r2SCAN+D3(BJ) run on tetragonal YNbO4 (space group I41/a), +1.5% uniaxial strain along [001] finished: average volume per atom = 12.4 Å3/atom [experiment: unstrained YNbO4 (C2/c): volume 12.36 Å³/atom (diffraction)]
r2SCAN0 run on GaAl2N3 (space group P63mc) finished: average volume per atom = 10.6 Å3/atom
DFT (PBEsol) run on CdSnSe2 (space group #123) finished: average volume per atom = 24.2 Å3/atom
SCAN+rVV10 run on FeNi3Al4 (space group #123), -1.2% biaxial strain parallel to (100) finished: average volume per atom = 11.4 Å3/atom
hybrid DFT (HSE06) run on K2YBiS4 (space group #10), uniaxial strain ∥ [100]: +2.25% finished: average volume per atom = 26.9 Å3/atom
HSE06+D3 run on SiSSe (space group C2/m) finished: average volume per atom = 28.1 Å3/atom
SevenNet-0 (machine-learned potential) run on YIn2GaN4 (space group Pm) finished: average volume per atom = 15.5 Å3/atom
PET-MAD-S 1.6 (machine-learned potential) run on Sn2GeSTe2 (space group P3m1), at 8 GPa finished: average volume per atom = 24.5 Å3/atom
r2SCAN+rVV10 run on Pb3Se2Te (space group #15) finished: average volume per atom = 30.8 Å3/atom
PET-MAD-S 1.6+D3(BJ) (machine-learned potential) run on Ca4Cl3FAt4 (space group I-42m) (remark: doubtful: it relaxed to a cell whose proportions differ from the given one's by over 8%) finished: average volume per atom = 29.8 Å3/atom
hybrid DFT (HSE06) run on LuGa2N3 (space group #44) finished: average volume per atom = 13.0 Å3/atom
DFT (PBEsol) run on BAl4Sb3As2 (space group #160) finished: average volume per atom = 24.8 Å3/atom
r2SCAN-L run on MgLuCu3Ag (space group #160) finished: average volume per atom = 16.3 Å3/atom
DFT (PBEsol) run on Cu4SnAs10 (space group #160) finished: average volume per atom = 21.2 Å3/atom
hybrid DFT (HSE06) run on tetragonal yttrium dicarbide (space group #139) finished: average volume per atom = 13.8 Å3/atom [experiment: volume 13.95 Å³/atom (diffraction)]
BLYP run on Cs3Li3P2 (space group #166) finished: average volume per atom = 34.8 Å3/atom
HSEsol run on PMCA CZTS, -2.4% biaxial strain parallel to (001) finished: average volume per atom = 19.0 Å3/atom [experiment: unstrained Cu2ZnSnS4 (I-4): volume 20.02 Å³/atom (293 K, diffraction)]
DFT (PBEsol) run on TaRh2 (space group #2) finished: average volume per atom = 14.8 Å3/atom
DFT-LDA run on HfTiSi (space group I4/mmm) finished: average volume per atom = 16.3 Å3/atom
r2SCAN+SOC run on Ag2GeSn (space group #123) finished: average volume per atom = 19.8 Å3/atom
rVV10 run on NbOBr2I (space group #12) finished: average volume per atom = 27.9 Å3/atom
DFT (r2SCAN) run on HfTiGe (space group #46) finished: average volume per atom = 17.7 Å3/atom
hybrid DFT (HSE06) run on NbAgCo3Ni (space group R3m), +1.5% biaxial strain in the (0001) plane (remark: doubtful: the cells may be in different spin or electronic states, so their differences needn't come from the stated change) finished: average volume per atom = 13.5 Å3/atom
DFT (r2SCAN) run on CuAgCdSnSTe3 (space group #1) finished: average volume per atom = 29.5 Å3/atom
EAM (force field) run on W2TiCuAl8 (space group P312) (remark: doubtful: it relaxed to a cell whose proportions differ from the given one's by over 8%) finished: average volume per atom = 16.6 Å3/atom
DFT (PBEsol) run on wurtzite mercury telluride finished: average volume per atom = 34.5 Å3/atom [experiment: HgTe (F-43m): volume 33.85 Å³/atom (diffraction)]
hybrid DFT (HSE06) run on HfTi3Zn4 (space group I4/mmm) finished: average volume per atom = 16.2 Å3/atom
hybrid DFT (HSE06) run on ilmenite nickel titanate (space group #148), uniaxial strain ∥ [1-100]: +1.5% (remark: not the ground state) finished: average volume per atom = 10.1 Å3/atom [experiment: unstrained NiTiO3 (R-3): volume 10.11 Å³/atom (diffraction)]
DFT (PBEsol) run on K2SrOsO6 (space group Fm-3m) finished: average volume per atom = 15.5 Å3/atom
hybrid DFT (HSE06) run on NbCuZn (space group #187) finished: average volume per atom = 14.6 Å3/atom
PET-OMAD-S (machine-learned potential) run on Be2HgZnTe4 (space group #25) finished: average volume per atom = 26.3 Å3/atom
DFT (PBEsol) run on RuRh2Pt (space group I-4m2), +1% uniaxial strain along [001] finished: average volume per atom = 13.9 Å3/atom